Compound	Space group	lab value	Theory	Result
Hf<sub>3</sub>AlN	Cmcm, #63	-	r2SCAN+rVV10	magnetic moment 0.0 μB/atom
MgAu<sub>6</sub>Sb	Fm-3m, #225	-	r2SCAN+rVV10	formation energy -0.1 eV/atom
Sr<sub>2</sub>LaTaO<sub>6</sub>	P2<sub>1</sub>/c, #14	-	DFT (r2SCAN)	calculated band gap 4.3 eV
AlCrSbO6	P42nm	-	r2SCAN+U	volume 10 Å³/atom
SrMoSiN<sub>4</sub>	I-4, #82	-	DFT (PBE)	density 3.83 g/cm³; cohesive energy 5.60 eV/atom
C<sub>6</sub>H<sub>3</sub>N<sub>2</sub>Br<sub>5</sub>	P1, #1	-	r2SCAN+D4	density 2.80 g/cm³; energy above competing phases 387 meV/atom
elpasolite K<sub>2</sub>NaScF<sub>6</sub>	-	-	hybrid DFT (HSE06)	calculated band gap 9.2 eV
RbTl2VO4	P21/m	-	r2SCAN+rVV10	formation energy -1.9 eV/atom
NiSe<sub>6</sub>Cl<sub>2</sub>	P-1, #2	-	hybrid DFT (HSE06)	calculated band gap 1.9 eV
Tl4Ba3O5	R3m	-	hybrid DFT (HSE06)	calculated band gap 1.8 eV
LiCuCr<sub>2</sub>O<sub>4</sub>	P-3m1, #164	-	r2SCAN+U	formation energy -2.1 eV/atom
Y<sub>2</sub>Co<sub>15</sub>Ga<sub>2</sub>	R-3m, #166	-	DFT (r2SCAN)	largest atomic moment 1.84 μB; magnetisation 1.14 T; size of the spin polarisation at Fermi level 51 %
Co<sub>3</sub>Pt<sub>2</sub>O<sub>6</sub>(OH)<sub>4</sub>	P-1, #2	-	DFT (r2SCAN)	largest atomic moment 2.53 μB; magnetisation 0.00 T; lead of parallel spins over the best other order -2 meV per magnetic atom
Ca<sub>2</sub>N	R-3m, #166	-	rev-vdW-DF2	density 2.24 g/cm³; energy above competing phases -75 meV/atom; states at Fermi level 0.31 per eV per atom
ScBeC	P6<sub>3</sub>/mmc, #194	-	DFT (PBE)	shear modulus 158 GPa; Young's modulus 360 GPa
LuO(OH)	Pmn21	-	DFT (r2SCAN)	volume 11 Å³/atom
Pb<sub>2</sub>GeS<sub>4</sub>	P2<sub>1</sub>/c, #14	-	r2SCAN+rVV10	density 5.84 g/cm³; energy above competing phases 13 meV/atom; cohesive energy 3.80 eV/atom
Li<sub>2</sub>AgI<sub>3</sub>	P-3m1, #164	-	DD-RSH-CAM with spin-orbit coupling	calculated excess of the least direct gap over the band gap by DD-RSH-CAM 0.39 eV
TaVO<sub>4</sub>	I4<sub>1</sub>md, #109	-	r2SCAN+rVV10	volume 11 Å³/atom
K<sub>2</sub>W<sub>3</sub>Mo<sub>3</sub>Te<sub>6</sub>	P-6, #174	-	r2SCAN+rVV10	calculated least direct gap 0.41 eV
LiAlPo<sub>2</sub>	I-42d, #122	-	HSEsol	magnetic moment 0.0 μB/atom
LiInSi<sub>2</sub>Se<sub>6</sub>	Cc, #9	-	hybrid DFT (HSE06)	calculated least direct gap 3.00 eV
LiEu<sub>2</sub>N	P-3m1, #164	-	r2SCAN+U	energy of the trivalent state above the divalent one 0.50 eV per ion; shrinkage in volume from the divalent to the trivalent state 11.3 %
epsilon-Mn<sub>4</sub>N	-	volume = 11.57 Å³/atom (diffraction)	DFT (r2SCAN)	volume 13 Å³/atom